Calculations on selenium incorporated on the nitrogen sublattice (site 4 of 5) in Nb3Ta3CN5 (P4mm) (5% Se-doped) with DFT-PBEsol yield an a of 3.101 Å, a lattice parameter c of 13.69 Å, an average distance from the impurity site to the 6 nearest atoms of 2.527 Å and a relative variation of the volume per atom of 3.527 %. As measured, MgO (Fm-3m) has a volume of 9.35 Å³/atom (300 K, diffraction). Calculations on rocksalt magnesia with revTPSS yield a mean atomic volume of 9 Å³ per atom. With DFT-r2SCAN, we obtain for magnesium incorporated on the aluminum sublattice (site 5 of 5) in Al5InN6 (Cm) (site fraction 1/15) a substitutional energy of 3.1 eV. With DFT (LDA), we obtain for an ordered PbSe0.6Te0.4(1 0 0) slab (C2/m) (6.4 Å thick film) a calculated lowest direct band-gap energy E_dir of 0.762 eV. Calculations on the (010) surface of Al2PAs (Cm) (9.9 Å film) with DFT-PBEsol yield an E_vac − E_CBM of 4.7 eV. Calculations on an In3K(1 1 0) slab (Fm-3m) (5.4 Å thick film) with MACE-MPA-0 (machine-learned potential) yield a surface energy per unit area of 0.1 J/m2. Calculations on a MoPt2-type Pt2V(0 0 1) slab (Immm) (12.6 Å thick film) with DFT-PBE yield a surface energy per unit area of 2.2 J/m2. With DFT-PBEsol, we obtain for a neutral beryllium antisite on the zinc site in ZnBeSe2 (P3m1) (supercell of 36 atoms) a mean outward relaxation of the nearest neighbours around the defect of -0.156 Å and a largest atomic shift in the host crystal of 0.164 Å. Calculations on CdZn3Te2Se2 (Fmm2) with DFT-PBE yield a bulk elastic modulus of 46 GPa. Calculations on cadmium incorporated on the lithium sublattice in FeLiP (P4/nmm) (25% Cd-doped) with DFT-PBEsol yield a density of states within about 0.4 eV of the Fermi energy of 0.384 states/eV per atom. Calculations on the (11-20) surface of WMoN2 (P3m1) (7.3 Å film) with DFT-PBEsol yield a density of states within about 0.2 eV of the Fermi energy of 0.467 states/eV per atom. Calculations on the neutral titanium vacancy (site 1 of 2) in BST50 (R3m) (30-atom supercell, referenced to the pure elements) with DFT-PBEsol yield a defect formation energy of 15.1 eV. Calculations on a L1₁-ordered CuPt(11-20) slab (6.8 Å thick film) with DFT-PBEsol yield an average nearest-neighbor distance ⟨d_NN⟩ of 2.555 Å, a height difference between the highest and lowest nuclei in the film of 5.183 Å and a minimum distance between any two atoms of 2.536 Å. Calculations on a Mn3CdTe4(10-10) slab (P-3m1) (11.0 Å thick film) with DFT-r2SCAN (remark: not the ground state) yield a calculated electronic band gap of 0.0 eV. Calculations on a (110) slab of aluminum arsenide (~10 Å thick) with DFT-PBEsol yield an E_vac − E_CBM of 4.6 eV. Calculations on a (110) slab of indium(III) antimonide (~9 Å thick) with DFT-PBE yield an E_vac − E_CBM of 3.9 eV.